First-principles data

compound  space group  case  theory  remark  result  experiment
rhombohedral B2 Ca1 Ge1 O6  R-3  -  DFT (PBEsol)  -  mean electron effective mass 1.38 electron masses  -
cubic K2 Na1 Sb1  F-43m  -  HSEsol  -  computed smallest direct gap 1.211 eV  -
trigonal Pb2 S3 Se3 Ti1  P3m1  keeping the Sn2TiS3Se3 lattice  r²SCAN+D3(BJ)  -  density of states within about 0.2 eV of the Fermi level 0.187 states/eV per atom  -
tetragonal Al1 Co2 Ir1 Pt2  P4mm  -  DFT (PBEsol)  -  formation energy -0.20 eV per atom  -
Al1 As1  -  -2% isotropic strain within the (111) plane  r²SCAN+D4  -  volume 22.0 Å³ per atom  unstrained Al1 As1 (F-43m): volume = 22.67 Å³/atom (diffraction)
orthorhombic In2 O5 Sn1  Cmcm  -  hybrid DFT (HSE06)  doubtful  hole mass (harmonic mean over directions) 1.061 m_e  -
MAX-phase V2CGe  -  -  DFT (r2SCAN)  -  resistivity from phonons at 300 K (in the basal plane) 28.52 μΩ cm; resistivity from phonons at 300 K (along c) 31.08 μΩ cm; electron-phonon coupling constant λ 0.487; electrons' mean free path at 300 K 4.544 nm  resistivity = 21 μΩ cm (295 K), resistivity = 36 μΩ cm (300 K)
rhombohedral ordered Ge0.5Si3.5C  R3m  (0001) in-plane biaxial strain of -3%, no out-of-plane cell relaxation  DFT (PBEsol)  -  mean distance to the nearest neighbour 2.090 Å; shortest distance from Si to its first shell of neighbours 1.875 Å; longest distance from Si to its first shell of neighbours 2.310 Å  -